At the rVV10 level, a freestanding sheet of ordered MoS₀.₆Se₁.₄ in Cm, monoclinic (1L) (remark: doubtful) shows a conduction band minimum below the vacuum level of 4.2 eV.
According to r2SCAN meta-GGA, Si replacing Ge (site 4 of 4) in Ge₇Sn₅ in P2, monoclinic (substituted fraction x = 1/14) has a DOS near EF (about ±0.4 eV) of 0.056 states/eV per atom.
According to r2SCAN meta-GGA, ordered Zr₂.₅Ti₁.₅PdAu in Imm2, orthorhombic has an average distance between Ti and its 13 nearest neighbours of 3.072 Å.
At the DFT (PBEsol) level, C₂CdPTa₄ in Amm2, orthorhombic (remark: doubtful: it relaxed to a cell whose proportions differ from the given one's by over 8%) shows a DOS near EF (about ±0.4 eV) of 0.311 states/eV per atom.
At the r2SCAN meta-GGA level, a (010)-oriented film of ordered Mg₀.₅Cd₀.₅S (roughly 13 angstroms thick) shows an ionization potential (IP) of 5.5 eV.
According to r2SCAN meta-GGA, the (001) surface plane of BiMnO₃ (bismuth manganese trioxide) in Pnma, orthorhombic (thickness t = 5.4 Å) has a computed E_gap of 0.4 eV. Experimentally, bulk BiMnO3 (monoclinic distorted perovskite, C2/c) has a band gap of 0.9 eV (powder, soft X-ray emission and absorption).
At the DFT (PBEsol) level, the (010) surface plane of Al₃As₂P in Imm2, orthorhombic (thickness t = 6.0 Å) shows a conduction band minimum below the vacuum level of 5.2 eV.
At the DFT (PBEsol) level, Ir replacing Cr in C15 Cr₂Ti (substituted fraction x = 1/16) shows a DOS near EF (about ±0.4 eV) of 0.732 states/eV per atom.
According to HSE06 hybrid DFT, Hg substituting for Ag in AgGa3As2Se2 in P-4m2 (1 in 4) (remark: doubtful: it includes the strain energy of another functional's geometry) has a substitution energy of 1.1 eV.
According to r2SCAN meta-GGA, Te replacing I in a sheet of CdI₂ (cadmium(II) iodide) (substituted fraction x = 1/24) has a unit-cell edge length a of 4.273 Å, an out-of-plane distance between the outermost atoms of 3.585 Å, a mean dopant–neighbour distance over the 3 closest atoms of 2.916 Å and a change in the in-plane area per atom of -0.656 %.
At the DD-r2SCANH level, Sb replacing As in ZrCuSiAs-type AsLaOZn (x_Sb = 25%) shows a computed largest spacing between adjacent energy levels near the Fermi level of 1.319 eV and a computed highest occupied to lowest unoccupied eigenvalue gap of 1.319 eV. Experiment gives undoped AsLaOZn (tetragonal ZrCuSiAs-type, P4/nmm) a band gap of 1.5 eV (quoted from earlier work).
According to HSE03, the (001) surface of FrCdI3 in C2/m (12.2 Å film) has a computed lowest direct bandgap of 3.914 eV.
At the HSE06 hybrid DFT level, In5N4P in R3m (remark: doubtful: it includes the strain energy of another functional's geometry) shows a heat of formation of 0.1 eV/atom.
At the vdW-DF level, P replacing Te in BaLaTe₂ in R-3m, rhombohedral (substituted fraction x = 1/14) shows a substitution energy of 0.0 eV.
At the r2SCAN meta-GGA level, ordered LaPd₂Zn₀.₅Hg₁.₅ in C222, orthorhombic shows a heat of formation of -0.6 eV/atom.
At the HSE06 hybrid DFT level, the (100) surface plane of BaBiGePt₂ in P2₁/m, monoclinic (thickness t = 4.8 Å) (remark: doubtful) shows a DOS near EF (about ±0.2 eV) of 0.691 states/eV per atom.